Q: What does SCAN give for Ru2Co4InAl [R-3m, No. 166]?
A: The density of states within about 0.2 eV of the Fermi level is 0.358 states/eV per atom, the spin polarisation near the Fermi level is 11.05 % and the largest spin moment on one atom is 1.747 μB.

Task: estimate the r2SCAN result for 14H-silicon carbide (at 2.5 GPa).
Answer: calculated smallest direct gap 3.341 eV
In experiments on SiC (3C, F-43m) at ambient pressure, the smallest direct gap is 6.0 eV (298 K).

Task: estimate the HSE06 result for vacancy-ordered double perovskite cesium hexachlorostannate.
Answer: calculated band gap 4.0 eV
In experiments on it, the optical gap is 4.66 eV (diffuse reflectance).

Task: estimate the PBEsol result for Sr2RuSnO6 [I4/m, No. 87] (biaxially strained by +0.8% in the (001) plane).
Answer: lattice constant a 5.631 Å, lattice constant c 8.072 Å, density 6.370 g/cm³, mean distance to the nearest neighbour 2.112 Å, shortest distance from Sn to its first shell of neighbours 2.063 Å and longest distance from Sn to its first shell of neighbours 2.066 Å